With hybrid DFT (HSE06), we obtain for rhombohedral Co2NiGe2 (R3m) a N(E) within ~0.2 eV of EF of 0.339 states/eV per atom.
With AM05, we obtain for Fe2Co (I4/mmm) (at 12 GPa) a magnetization M of 2.26 Bohr magnetons per atom.
With rVV10, we obtain for rhombohedral BaBi2O4 (R-3m) a lowest Γ-point phonon frequency excluding acoustic modes (imaginary reported as negative) of 39.70 cm⁻¹.
Calculations on triclinic H2InIBr4 (P1) with r2SCAN+D3(BJ) yield an average Br nearest-neighbor distance of 2.092 Å.
With rVV10, we obtain for trigonal WVS3Te (P3m1) a magnetization M of 0.13 Bohr magnetons per atom.
With DFT (r2SCAN), we obtain for tetragonal CdZnO2 (P-4m2) a mass density of 6.284 g/cm3, an average distance from each atom to its closest neighbor of 2.035 Å, a unit-cell parameter a of 3.363 Å, a cell length c of 4.902 Å and an average distance from the Cd site to its 4 nearest neighbors of 2.186 Å.
Calculations on Mg2CdZnSe2S2 (Cm) with DFT (r2SCAN) yield a V/N of 24.2 A^3/atom.
Calculations on monoclinic Rb2SnMg2Te4 (C2/m) with DFT (PBEsol) yield an εs of 22.8.
Calculations on hexagonal YPd2Al3 (P6/mmm) with HISS yield a lowest Γ-point phonon frequency excluding acoustic modes (imaginary reported as negative) of 130.1 cm⁻¹.
With DFT (r2SCAN), we obtain for trigonal SrCa2Te3 (P-3m1) (remark: without LO-TO splitting) a highest optical phonon frequency at Γ of 217 cm⁻¹.
With PBEsol+DMFT, we obtain for TiAl3-type VPt3 (+3% biaxial strain in the (100) plane) a highest long-lived on-site d-electron moment in the paramagnetic (PM) phase of 0.685 Bohr magnetons, a maximum equal-time d-shell moment of 1.994 Bohr magnetons and an effective mass enhancement of 1.428.
With DFT (PBEsol), we obtain for rhombohedral TaWMoAs3 (R3) an electron-phonon resistivity at 300 K of 19.8 μΩ-cm.
Calculations on rhombohedral CaPdZnGa (R3m) with DFT (PBEsol) yield an elastic modulus C13 of 26.46 GPa, an elastic modulus C33 of 65.64 GPa, an elastic modulus C44 of 19.61 GPa, a Drude ħω_p (rms average over x, y and z) of 5.665 eV, a free-carrier plasma energy in the ab plane of 6.498 eV and an ωp ∥ c of 3.440 eV.
Calculations on hexagonal Sc2SbS (P-6m2) with hybrid DFT (HSE06) yield a N(E) within ~0.2 eV of EF of 0.369 states/eV per atom and an average Fermi velocity of 5.184 10⁵ m/s.
In the lab, unstrained ZrNi2Si2 (I4/mmm) shows a volume of 13.61 Å³/atom (diffraction). With BLYP, we obtain for tetragonal ZrNi2Si2 (I4/mmm) (-0.75% uniaxial strain along [001]) a V/N of 14.4 A^3/atom.
With hybrid DFT (HSE06), we obtain for cubic perovskite BaMoO3 (-3% uniaxial strain along [111], other dimensions held) a lowest Γ-point phonon frequency excluding acoustic modes (imaginary reported as negative) of 147.5 cm⁻¹.
Calculations on monoclinic Hf2ZrS6 (Cm) (+2% uniaxial strain along [100]) with DFT (PBEsol) (remark: doubtful) yield a one-third of the trace of the high-frequency dielectric tensor of 11.03 and a long-wavelength index of refraction (isotropic average) of 3.322.
With DFT (r2SCAN), we obtain for trigonal GaBP2 (P3m1) a unit-cell parameter a of 3.510 Å, a cell length c of 11.84 Å, a mass density of 3.745 g/cm3 and an average distance from each atom to its closest neighbor of 2.102 Å.
With SevenNet-0 (machine-learned potential), we obtain for tetragonal YSbSe (I4/mmm) an E_form of -1.31 eV per atom.
Experimentally, unstrained Ti2Sn (P63/mmc) has a volume of 17.81 Å³/atom (diffraction). Calculations on hexagonal Ti2Sn (P6_3/mmc) (-1.5% biaxial strain in the (0001) plane) with HSE12 yield a V/N of 17.4 A^3/atom.
With DFT (PBEsol), we obtain for orthorhombic GaAl2Sb3 (Pmn2_1) a V/N of 29.0 A^3/atom.
Calculations on B7P2N3Sb2 (R3m) with GFN1-xTB (tight binding) yield a V/N of 10.9 A^3/atom.
With DFT (r2SCAN), we obtain for tetragonal MgHg3Te4 (P-4m2) a V/N of 35.0 A^3/atom.
With r2SCAN+D3(BJ), we obtain for triclinic NS2O (P-1) (at 4 GPa) a longest O–neighbour distance in the first coordination sphere of 1.470 Å and a dilatation ΔV/V of -17.21 %.
Calculations on orthorhombic Au2TeS (Cmc2_1) with vdW-DF3-opt1 (remark: doubtful: it includes the strain energy of another functional's geometry) yield an E_form of 0.07 eV per atom.
With DFT (PBEsol), we obtain for tetragonal RbMgTlF4 (I4mm) (-2.4% biaxial strain in the (001) plane) a lowest Γ-point phonon frequency excluding acoustic modes (imaginary reported as negative) of 54.49 cm⁻¹, a one-third of the trace of the high-frequency dielectric tensor of 2.839, a long-wavelength index of refraction (isotropic average) of 1.685 and a birefringence (ne − no) of -0.074.
With HSE06+D3(BJ), we obtain for triclinic Te2O3F2 (P-1) (+2% biaxial strain in the (001) plane) a theoretical band gap of 4.80 eV.
Calculations on SrNiAuZn2 (Cmcm) with hybrid DFT (HSE06) yield a N(E) within ~0.4 eV of EF of 0.404 states/eV per atom and a highest zone-center phonon frequency of the computed cell of 206.7 cm⁻¹.
With DFT-LDA, we obtain for monoclinic InGa2AlN2As2 (Pm) a V/N of 16.9 A^3/atom.
Calculations on rhombohedral Ti6CSb (R-3) with DFT (r2SCAN) yield a N(E) within ~0.2 eV of EF of 0.579 states/eV per atom.
Calculations on cubic Ba3GeN (Pm-3m) (on the lattice of Ba3SnN) with hybrid DFT (HSE06) yield a N(E) within ~0.2 eV of EF of 1.302 states/eV per atom.
With DFT (PBEsol), we obtain for tetragonal PtAuSn4 (P4/mmm) a B0 of 91 GPa.